{"compound": "cubic VTl3Se4", "space_group": "No. 217", "method": "r²SCAN", "ΔHf [eV/atom]": -0.7}
{"compound": "Cu2ZnGeSe2S2", "space_group": "C2", "measured": "Cu2ZnGeSe2S2 (alloy, I-4): band gap = 1.69 eV (film, external quantum efficiency edge)", "method": "HSE06", "calculated lowest direct bandgap [eV]": 1.46, "calculated electronic band gap Eg with SOC included [eV]": 1.41}
{"compound": "orthorhombic CdSiN2", "space_group": "No. 33", "method": "HSE06, intrinsic part, bands filled at 300 K", "HSE06 SHC [ħ/e S/cm]": 1, "SHC for spin along the spin-current direction (HSE06) [ħ/e S/cm]": 0}
{"compound": "(0001) rhombohedral Co4NaO8 surface", "space_group": "No. 166", "method": "r²SCAN", "IP [eV]": 4.6}
{"compound": "tetragonal SnAg5Mg2", "space_group": "No. 123", "method": "r²SCAN", "magnetization M [Bohr magnetons per atom]": 0.0}
{"compound": "zinc-blende MgSe", "system": "temperature: 300, carriers: electrons, doping: 19", "method": "r²SCAN", "P-wave modulus (AMSET input) [GPa]": 74}
{"compound": "triclinic NiLa4Si5O18", "space_group": "No. 1", "method": "r2SCAN0", "ΔHf [eV/atom]": -3.1}
{"compound": "orthorhombic Pd4La3Ge4", "space_group": "No. 71", "method": "r²SCAN", "average energy of a set of vacancies [eV]": 1.63}
{"compound": "(110) tetragonal Cu3SbSe4 surface", "space_group": "No. 121", "method": "r²SCAN", "surface energy [J/m²]": 0.3}
{"compound": "CdZn4Se4S", "space_group": "Imm2", "method": "the study of doping limits (r2SCAN, against HSE06's band edges)", "upper limit of the Fermi level under n-type doping, measured down from the CBM [eV]": -0.261, "p-type doping limit relative to the valence band maximum [eV]": -0.32}
{"compound": "(110) tetragonal Co4Fe3 surface", "space_group": "No. 139", "method": "r²SCAN", "remark": "on (110), next to Co and Fe", "activation barrier Ea for H2O(ads) dissociation calculated with the r2SCAN functional [eV]": 0.68, "energy barrier for dissociating gaseous H2O on the surface (r²SCAN) [eV]": 0.12, "dissociative chemisorption energy of H2O with fragments on neighbouring sites at the r²SCAN level [eV]": -1.86, "r2SCAN transition-state energy for H2O dissociation [eV]": 0.122}
{"compound": "rhombohedral IrSr4O6", "space_group": "No. 167", "measured": "volume = 14.79 Å³/atom (diffraction)", "method": "r²SCAN", "volume per atom [Å³ per atom]": 15}
{"compound": "Ag2Ga2TeSe3", "space_group": "C2", "method": "r²SCAN", "ΔHf [eV/atom]": -0.5}
{"compound": "orthorhombic Au6Cu5", "space_group": "No. 71", "method": "r²SCAN", "bulk modulus B0 [GPa]": 141}
{"compound": "La5Ge3N", "space_group": "Pnma", "system": "(101) surface", "method": "r2SCAN+rVV10", "surface energy [J/m²]": 1.0}
{"compound": "PrSF", "space_group": "P4/nmm", "method": "r2SCAN+rVV10", "modulus of rigidity (G) [GPa]": 55, "modulus of elasticity [GPa]": 141}
{"compound": "Ca24RhRu5O36", "space_group": "P-3", "method": "r²SCAN", "ΔHf [eV/atom]": -2.7}
{"compound": "trigonal Mo2C", "space_group": "No. 162", "measured": "Mo2C (phase not stated): formation enthalpy = -10.9 kcal/mol (298 K)", "method": "r²SCAN", "ΔHf [eV/atom]": -0.1}
{"compound": "tetragonal URh2O6", "space_group": "No. 136", "method": "HSE06", "calculated energy band gap [eV]": 2.1}
{"compound": "(001) orthorhombic Sc3SbTe2 surface", "space_group": "No. 71", "method": "r²SCAN", "remark": "on (001), next to Sc", "activation barrier Ea for H2(ads) dissociation calculated with the r2SCAN functional [eV]": 0.06, "r2SCAN transition-state energy for H2 dissociation [eV]": -0.22, "dissociative chemisorption energy of H2 with fragments on neighbouring sites at the r²SCAN level [eV]": -1.06}
{"compound": "Co14Pd", "space_group": "P42/mnm", "method": "r²SCAN", "bulk modulus B0 [GPa]": 209}
{"compound": "orthorhombic ordered Mg0.4Zn0.6", "space_group": "No. 64", "method": "r²SCAN", "particle elongation (Gibbs–Wulff construction)": 1.04, "Wulff shape flatness": 1.174, "surface area fraction of the dominant form on the equilibrium crystal shape [%]": 28, "⟨γ⟩_Wulff [J/m²]": 0.90, "E_f of a 5 nm nanoparticle [eV/atom]": 0.022, "ECS sphericity": 0.96}
{"compound": "(131) C54 TiGe2 surface", "space_group": "No. 70", "method": "r2SCAN+rVV10", "surface energy [J/m²]": 1.6}
{"compound": "(11-22) hexagonal Ni4CaB surface", "space_group": "No. 191", "system": "non-spin-polarized", "method": "r²SCAN", "surface energy [J/m²]": 1.9}
{"compound": "Ge2AsTe6", "space_group": "C2/c", "system": "interstitial Ge", "method": "r2SCAN+rVV10", "ΔV on adding one Ge atom [Å3]": 61.4, "total magnetic moment of the cell with one extra Ge atom relative to the pristine cell [Bohr magnetons]": 0.00}
{"compound": "monoclinic NbGaO4", "space_group": "No. 12", "method": "r²SCAN", "modulus of rigidity (G) [GPa]": 67, "modulus of elasticity [GPa]": 180}
{"compound": "Na3Au2Sn", "space_group": "Fmm2", "system": "(010) surface", "method": "r²SCAN", "surface energy [J/m²]": 0.3}
{"compound": "(01-1) triclinic MgMo2O10P2 surface", "space_group": "No. 1", "method": "r2SCAN+U", "surface energy [J/m²]": 0.8}
{"compound": "(121) orthorhombic Cu2GeTe2S surface", "space_group": "No. 44", "method": "r²SCAN", "surface energy [J/m²]": 0.4}
{"compound": "BaCe2EuO6", "space_group": "Pmc21", "method": "HSE06", "volume per atom [Å³ per atom]": 16}
{"compound": "rhombohedral VNb2TaSe8", "space_group": "No. 160", "method": "r2SCAN+rVV10", "ΔHf [eV/atom]": -0.9}
{"compound": "Y3AlN", "space_group": "Pm-3m", "system": "(211) surface", "method": "r2SCAN+rVV10", "work function Φ [eV]": 3.0}